First-principles data

Calculations on ordered AlP₀.₅As₀.₅ [R3m] with LDA yield a transverse speed of sound in a polycrystal of 3.752 km/s and an elastic Debye temperature of 449.4 K.

Calculations on ordered GeS₀.₅Se₀.₅ [P1] with PET-OMat-S (machine-learned potential) (remark: doubtful: it includes the strain energy of another functional's geometry) yield an energy relative to the Pm order of -0.211 meV/atom.

With PBE+D3(BJ), we obtain for ordered AgIn₀.₅Ga₀.₅S₂ [I4̄] (-0.8% uniaxial deformation along [001]) an energy relative to the unstrained cell of 0.113 meV/atom and a uniaxial stress, positive in tension of -0.196 GPa.

Calculations on Pb5ZnS4Se2 [C2/m] with PBE yield a formation energy of -0.50 eV per atom.

With PBEsol, we obtain for CdSnP2 [I-42d] (on the lattice of ZnSnP2) a theoretical smallest direct gap of 0.930 eV. Measurements on unstrained CdSnP2 (I-42d) find a band gap of 1.23 eV (77 K, direct, A transition, photoluminescence).

With MACE-MPA-0 (machine-learned potential), we obtain for ordered LaNiGa₁.₅Al₀.₅ [Amm2] a shear modulus (Hill average) of 41.26 GPa, a Young's modulus (Hill average) of 104.6 GPa, a Poisson's ratio (Hill average) of 0.268, a longitudinal speed of sound in a polycrystal of 4.484 km/s, a transverse speed of sound in a polycrystal of 2.526 km/s and an elastic Debye temperature of 306.9 K.

Calculations on CaFeOS [Cmcm] with PBE yield a volume of 16.2 Å³ per atom. Measurements on CaFeOS (P63mc) find a volume of 17.29 Å³/atom (293 K, diffraction).

With r2SCAN, we obtain for CaIrS2O [Cmcm] (at 7.5 GPa) a lattice constant a of 3.564 Å, a lattice constant b of 10.82 Å, a lattice constant c of 7.888 Å, a density of 6.823 g/cm³, a mean distance to the nearest neighbour of 2.239 Å and a shortest distance from Ir to its first shell of neighbours of 2.143 Å.

With PBE, we obtain for La₂ScAlO₆ (lanthanum scandium aluminum oxide) [P4/mmm] (remark: doubtful: it includes the strain energy of another functional's geometry) a formation energy of -3.23 eV per atom.

Calculations on GeCP₂H₅I₃ [Amm2] with PBE yield an electron effective mass of 0.50 electron masses.

With LDA, we obtain for ordered Hf₀.₇₅Zr₀.₂₅O₂ [P4̄2m] an electron effective mass of 0.83 electron masses.

Calculations on rocksalt AgCl [Fm3̄m] (+3% biaxial strain in (110), no Poisson relaxation) with PBEsol yield an energy relative to the unstrained cell of 11.85 meV/atom and a mean in-plane stress, positive in tension of 3.023 GPa.